First-principles data

[DFT (PBEsol)] AuCu2GaS4 [I-42m], under biaxial strain of -1% in the (001) plane: volume = 18.9 Å³/atom
[MACE-MPA-0 (machine-learned potential)] In4Al3Sb7 [R3m], under biaxial strain of +1.5% in the (0001) plane: volume = 34.1 Å³/atom
[revTPSS] MgLa2CrO6 [R-3], under biaxial strain of +1.6% in the (0001) plane: volume = 12.0 Å³/atom
[PET-MAD-S 1.6 (machine-learned potential)] MoPd7 [I4/mmm], under biaxial strain of -0.75% in the (100) plane: volume = 14.8 Å³/atom
[DFT (PBEsol)] MnRu3 [Pmmn], under biaxial strain of -1.2% in the (001) plane: volume = 12.4 Å³/atom
[HSE06 hybrid DFT] α-tellurium dioxide, +2% strain applied along the [001] axis: volume = 15.4 Å³/atom [experiment: unstrained TeO2 (P41212): volume 14.70 Å³/atom (diffraction)]
[r2SCAN meta-GGA] Ta4VC4 [I4/m]: volume = 11.8 Å³/atom
[DFT (PBEsol)] InWN3 [Pmc21]: volume = 12.3 Å³/atom
[EAM (force field)] Ni3Ag [Pm-3m]: volume = 12.8 Å³/atom
[DFT (PBEsol)] TaNbMo8 [P4/m], under biaxial strain of +1% in the (100) plane: volume = 15.9 Å³/atom
[r2SCAN meta-GGA] Pb4SnSe5 [R-3m], at 1.5 GPa: volume = 28.3 Å³/atom
[r2SCAN+D3(BJ)] Al2Ga2Se3Te3 [P2/m]: volume = 24.8 Å³/atom